Calculations on the (010) surface of AuCuSb in Pmm2 (14.7 Å film) with WC yield a vacuum work function of 4.64 eV.

With r2SCAN meta-GGA, we obtain for Cu4Al3(11-20) surface in R-3m, No. 166 (t_film = 5.4 Å) a vacuum work function of 4.28 eV.

With DFT (PBEsol), we obtain for RuIrZnSn(110) surface in P4mm, No. 99 (t_film = 8.8 Å) a vacuum work function of 4.80 eV.

With vdW-DF-C09, we obtain for the (100) surface of LaRhGe3 in I4mm (8.8 Å film) a vacuum work function of 3.98 eV.

With DFT (PBE), we obtain for TiNiAl4(010) surface in Amm2, No. 38 (t_film = 7.8 Å) a vacuum work function of 4.23 eV.

With DFT (PBEsol), we obtain for ThCr2Si2-type BaPd2As2(100) surface (t_film = 8.9 Å) a vacuum work function of 3.78 eV.

Calculations on the (11-20) surface of Au3AgIn in P3m1 (4.6 Å film) with DFT (PBE) yield a vacuum work function of 4.69 eV.

Calculations on a (001) surface slab of nickel monosilicide (~9 Å thick, outermost Ni replaced by Pt) with DFT-LDA yield a vacuum work function of 5.11 eV.

Calculations on NbVAs4(010) surface in Cm, No. 8 (t_film = 10.1 Å) with DFT (PBE) yield a vacuum work function of 4.48 eV.

Calculations on NiAl2(001) surface in Immm, No. 71 (t_film = 12.0 Å) with DFT-LDA yield a vacuum work function of 4.08 eV.

With r2SCAN+rVV10, we obtain for HfTi4N5(001) surface in Immm, No. 71 (t_film = 7.6 Å) a vacuum work function of 3.00 eV.

Calculations on a nanosheet of iron(II) bromide with DFT (PBE) yield a vacuum work function of 5.12 eV.

Calculations on a nanosheet of HfSnS2Se2 in Pm, No. 6 (2 ML) with PBE+D3(BJ) (remark: doubtful) yield a vacuum work function of 6.03 eV.

With DFT (PBE), we obtain for BaMn2P2(101) surface in I4/mmm, No. 139 (t_film = 3.6 Å) a vacuum work function of 4.00 eV.

Calculations on nickel(111) surface (t_film = 5.9 Å) with DFT-LDA yield a vacuum work function of 5.49 eV. In the lab, it shows a work function of 5.35 eV (fcc, (111) face).

With DFT-LDA, we obtain for SrSnP(110) surface in P4/nmm, No. 129 (t_film = 9.2 Å) a vacuum work function of 3.70 eV.

With BLYP, we obtain for the (100) surface of MgCdZnO3 in P21/m (11.0 Å film) a vacuum work function of 4.60 eV.

Calculations on a (110) film of In (about 10 Å thick, with Li for the outermost In) with DFT (PBE) yield a vacuum work function of 3.27 eV.

With DFT (PBE), we obtain for NiCu5(001) surface in P2/m, No. 10 (t_film = 12.5 Å) a vacuum work function of 4.79 eV.

With revPBE, we obtain for LaAu(010) surface in Cmcm, No. 63 (t_film = 17.0 Å) a vacuum work function of 1.72 eV.

Calculations on NaPd3(100) surface in I4/mmm, No. 139 (t_film = 7.9 Å) with DFT (PBEsol) yield a vacuum work function of 4.07 eV.

With DFT (PBE), we obtain for the (11-20) surface of CoAg in P-6m2 (5.4 Å film) a vacuum work function of 4.26 eV.

With DFT-LDA, we obtain for PdNi(11-20) surface in R-3m, No. 166 (t_film = 6.6 Å) a vacuum work function of 4.66 eV.

Calculations on δ′-niobium nitride(10-10) surface in P63/mmc, No. 194 (t_film = 10.3 Å) with DFT (PBEsol) yield a vacuum work function of 3.73 eV. In experiments on NbN (phase not stated), the work function is 3.92 eV.

Calculations on the (0001) surface of dhcp La in P63/mmc (9.1 Å film) with AM05 yield a vacuum work function of 2.26 eV. When La (A3 (hexagonal), P63/mmc) is measured, the work function is 3.3 eV (thermionic emission).

With DFT (PBE), we obtain for NiCu(110) surface in Pm-3m, No. 221 (t_film = 6.0 Å) a vacuum work function of 4.96 eV.

With DFT (PBE), we obtain for the (100) face of pyrolusite (manganese dioxide) (t_film = 8.9 Å) (remark: not the ground state) a vacuum work function of 6.84 eV. In the lab, MnO2 (β, P42/mnm) shows a work function of 5.38 eV (pyrolytic, high vacuum after heat treatment).

Calculations on a (110) film of Sc2BC2 (about 9 Å thick) with DFT (PBEsol) yield a vacuum work function of 3.37 eV.

Calculations on the (11-20) surface of MoTiC2 in P-6m2 (3.6 Å film) with RPBE yield a vacuum work function of 3.60 eV.

Calculations on hcp zinc(0001) surface (t_film = 7.4 Å) with DFT (PBE) yield a vacuum work function of 4.34 eV. Experiment gives it a work function of 4.4 eV (single crystal, (0001) face, photoemission).

Calculations on a neutral Se-site vacancy (V_Se) (site 3 of 3) in a sheet of Ge2SSe3 (supercell of 36 atoms) with DFT (PBEsol) (remark: doubtful) yield a vacuum work function of 5.25 eV.

Calculations on a nanosheet of CuSnO2 in P4mm, No. 99 (1-layer-thick film) with rev-vdW-DF2 (remark: doubtful) yield a vacuum work function of 5.33 eV.